Formula; Space group; System; Method; Remark; Result; observed
MgAu2AgAl2; #164; -; PET-MAD-S 1.6 (machine-learned potential); -; "single-crystal elastic constant C44 22.68 GPa; Voigt-Reuss-Hill Poisson ratio ν_VRH 0.348; longitudinal wave velocity of the polycrystalline aggregate 3.835 km/s; polycrystalline transverse sound velocity 1.850 km/s; elastic-constant Debye temperature T_D 241.4 K"; -
PbSnO3 (lead metastannate); #167; -; DFT-HSE06; -; "calculated largest E_g near the Fermi energy 2.945 eV; calculated energy separation between the highest filled and lowest empty states 2.945 eV"; PbSnO3 (Fd-3m): band gap 2.8 eV (powder, UV-vis diffuse reflectance)
(010)-oriented La5Sn2Ge surface; #55; slab thickness = 12.7 Å; DFT-PBEsol; -; specific surface energy 0.93 J/m2; -
Nb2Au; #69; -; PET-OMat-S (machine-learned potential); -; bulk elastic modulus 163 GPa; -
CoPd2Ni5; #71; -; PET-OMat-S (machine-learned potential); -; lowest zone-center optical phonon frequency (negative if imaginary) 81.07 cm^-1; -
Ta5Si3 (pentatantalum trisilicide); #69; Cr_Si defect (9-fold site), 1/12 substitution; DFT-r2SCAN; -; electronic DOS in a window of about ±0.4 eV centered on the Fermi energy 0.400 states/eV per atom; -
(110)-oriented RhAuCu2 surface; #123; slab thickness = 5.8 Å; DFT-r2SCAN; -; "avg. NN distance r_NN 2.579 Å; slab thickness between the outermost nuclei 4.155 Å; shortest interatomic distance d_min 2.545 Å"; -
Nb2GeO6; #9; -; DFT-HSE06; -; "calculated largest E_g near the Fermi energy 2.837 eV; calculated energy separation between the highest filled and lowest empty states 2.837 eV"; -
(11-20)-oriented CaNbB4 surface; #191; slab thickness = 9.3 Å; DFT (LDA); doubtful: it includes the strain energy of another functional's geometry; specific surface energy 2.96 J/m2; -
BeCdZnTe3; P3m1; -; DD-PBE0; -; "calculated largest E_g near the Fermi energy 1.841 eV; calculated energy separation between the highest filled and lowest empty states 1.841 eV"; -
Mg2Cd3ZnTe6; #8; -; DFT-PBEsol; -; "shear modulus (VRH average) 14.20 GPa; E_Hill 38.16 GPa; Voigt-Reuss-Hill Poisson ratio ν_VRH 0.343"; -
Ru5CoAl6; #123; -; HISS; -; electronic DOS in a window of about ±0.4 eV centered on the Fermi energy 0.423 states/eV per atom; -
Ca2SCl2; R-3m; sheet, 1 layer; sX-LDA; -; ionization energy 7.77 eV; -
(10-10)-oriented BaPt2CuGa4 surface; #166; slab thickness = 3.7 Å; r²SCAN+SOC; -; workfunction 4.07 eV; -
(001)-oriented CrB-type yttrium monosilicide surface; #63; slab thickness = 5.7 Å; DFT-r2SCAN; -; "avg. NN distance r_NN 2.690 Å; slab thickness between the outermost nuclei 3.961 Å; shortest interatomic distance d_min 2.410 Å"; -
ordered Y2Se2.5Te0.5; #12; neutral F_i defect, 30-atom supercell; DFT-r2SCAN; -; largest atomic shift in the host crystal 0.622 Å; -
(010)-oriented SrScAgSeTe2 surface; #63; slab thickness = 14.1 Å; DFT-HSE06; -; calculated bandgap energy 1.40 eV; -
PdSi2P3; #44; C_P defect (next to 2 Pd and 2 Si), 1/15 substitution; r²SCAN+SOC; doubtful: the average over energy may be far from the value at the Fermi level itself, and can even change the other way; electronic DOS in a window of about ±0.4 eV centered on the Fermi energy 0.188 states/eV per atom; -
MoSi2-type Ti2Pd; I4/mmm; Ir substituting for Ti, 1 in 18; DFT-r2SCAN; -; "unit-cell edge length a 3.100 Å; lattice parameter c 9.910 Å; mean dopant–neighbour distance over the 14 closest atoms 2.959 Å; change in cell volume per atom -0.366 %"; -
NiZnAs; F-43m; -; BLYP; -; electronic DOS in a window of about ±0.4 eV centered on the Fermi energy 0.412 states/eV per atom; -
(0001)-oriented Fe3In surface; #194; slab thickness = 8.4 Å; DFT-r2SCAN; -; net magnetization 2.06 μ_B/atom; -
MoMnGaC; #164; -; DFT-PBEsol; -; "unit-cell edge length a 2.949 Å; lattice parameter c 12.67 Å"; -
Li2CdSiTe2Se2; #5; -; DFT-HSE06; -; "shear modulus (VRH average) 15.01 GPa; E_Hill 39.13 GPa; ΔE_mix vs. I-42m Li2CdSiSe4 and I-42m Li2CdSiTe4 5.946 meV atom⁻¹; Voigt-Reuss-Hill Poisson ratio ν_VRH 0.304; longitudinal wave velocity of the polycrystalline aggregate 3.491 km/s; polycrystalline transverse sound velocity 1.853 km/s"; -
TaWO4; #8; -; HISS; -; calculated bandgap energy 0.00 eV; -
La6ZnIn; I4/mmm; (100) surface, 13.2 Å film; DFT-r2SCAN; -; "avg. NN distance r_NN 3.327 Å; slab thickness between the outermost nuclei 11.37 Å; shortest interatomic distance d_min 3.231 Å"; -
TiCu2Al; #99; neutral V_Ti defect (site 3 of 3), 48-atom supercell; DFT-r2SCAN; -; "mean radial displacement of the defect's first coordination shell (positive outward) -0.086 Å; largest atomic shift in the host crystal 0.256 Å"; -
MnGa2O4 (manganese gallium oxide); #12; (110) surface plane, slab thickness = 11.5 Å; N12; not the ground state; net magnetization 0.71 μ_B/atom; -
ordered Cs2Cd0.5Zn0.5Pb; #12; neutral V_Zn defect, 32-atom supercell; DFT-r2SCAN; -; "mean radial displacement of the defect's first coordination shell (positive outward) -0.938 Å; largest atomic shift in the host crystal 0.938 Å"; -
orthorhombic silicon(IV) sulfide; -; Li_Si defect, 1/12 substitution; r²SCAN+D3(BJ); -; "unit-cell edge length a 5.426 Å; lattice parameter b 9.944 Å; lattice parameter c 5.354 Å; change in cell volume per atom -0.832 %"; -
Hf10VSnSb4; #5; Zr_Hf defect (6-fold site), 1/20 substitution; DFT-HSE06; -; electronic DOS in a window of about ±0.4 eV centered on the Fermi energy 0.581 states/eV per atom; -
(10-10)-oriented Ca3PdIn3Sn2 surface; #189; slab thickness = 6.5 Å; r²SCAN+D3(BJ)-ATM; -; workfunction 3.73 eV; -
Cu4P3Se4; #2; As_P defect (site 2 of 3), 1/12 substitution; DD-r²SCANH; -; "calculated largest E_g near the Fermi energy 1.661 eV; calculated energy separation between the highest filled and lowest empty states 1.661 eV"; -